First-principles data

When the (0001) surface of BiGaTeO6 (space group P-31c) is calculated with r2SCAN+rVV10 (remark: may be polar), the surface formation energy is 2.36 J/m^2. We ran r2SCAN+rVV10 on In5Se (space group C2/m) and found that its total magnetic moment per atom is 0.00 μ_B/atom. We ran DFT-r2SCAN on GdCuIn (space group P-62m) and found that its atomic volume is 21.3 Å3/atom. We ran r2SCAN+rVV10 on Fe6CoSi (space group P4/mmm) and found that its elongation of the Wulff shape is 1, its flatness of the equilibrium crystal shape is 1.016, its weighted surface energy of the Wulff shape is 2.77 J/m^2, its energy of formation for a particle 5 nanometres in size is 0.084 eV per atom and its sphericity (Wulff construction) is 0.97. When Fe2NiGa (space group F-43m) is calculated with DFT-r2SCAN, the largest atomic magnetic moment is 2.86 Bohr magnetons, the net magnetization is 1.32 T, the abs(P(E_F)) is 11 % and the magnetic energy difference ΔE = E_other − E_FM (lowest-energy other order) is 101 meV per magnetic atom. As measured, Fe2NiGa (F-43m) has a saturation moment per atom of 1.222 μB (inverse Heusler, Hg2CuTi type, SQUID magnetometry). We ran r2SCAN+rVV10 on the (106) surface of AgCdGaTe3 (space group I-42d) and found that its surface formation energy is 0.43 J/m^2. We ran DFT-r2SCAN on ErFeO3 (space group Pnma) and found that its atomic volume is 11.0 Å3/atom. Experiment gives it a volume of 11.15 Å³/atom (diffraction). When the (210) surface of ZrCuSi (space group Pnma) is calculated with DFT-r2SCAN, the surface formation energy is 1.81 J/m^2. We ran derived from HSE06, and from the study of doping limits (r2SCAN, against HSE06's band edges) on Ruddlesden-Popper Ba2ZrO4 (space group I4/mmm) and found that its width of the Fermi-level window between the doping limits is 4.20 eV. We ran DFT-r2SCAN on Sc5ZrCu4 (space group P4/mmm) and found that its E_surf for the lowest-energy termination of the most easily formed face is 1.38 J/m^2 and its WF of the most easily formed facet in its most stable termination is 3.47 eV. When CuHg2GaS4 (space group I-42m) (ISPIN = 1) is calculated with DFT-HSE06, the atomic volume is 22.3 Å3/atom. We ran r2SCANh on Mg16TeSe8S7 (space group I-42m) and found that its calculated band-gap energy (incl. SOC) is 3.58 eV, its crystal density is 2.85 g/cc and its formation energy with respect to competing phases is 29 meV per atom. When Al2GeTe (space group I-42d) is calculated with HSE06+D3, the calculated direct band gap is 1.56 eV, the calculated band-gap energy (incl. SOC) is 1.40 eV, the crystal density is 4.10 g/cc and the formation energy with respect to competing phases is 25 meV per atom. We ran DFT-PBEsol on Ti2ZnN MAX phase and found that its K_0 is 153 GPa. We ran DFT-r2SCAN on Va_N⁰ in YSc2N3 (space group P-3m1) (in the nitrogen-rich limit) and found that its defect formation enthalpy ΔH_f is 2.87 eV. When ilmenite-type magnesium metagermanate (space group R-3) is calculated with HSE06 with spin-orbit coupling where it matters, at 300 K, the HSE06 electron DOS mass is 0.35 m_0.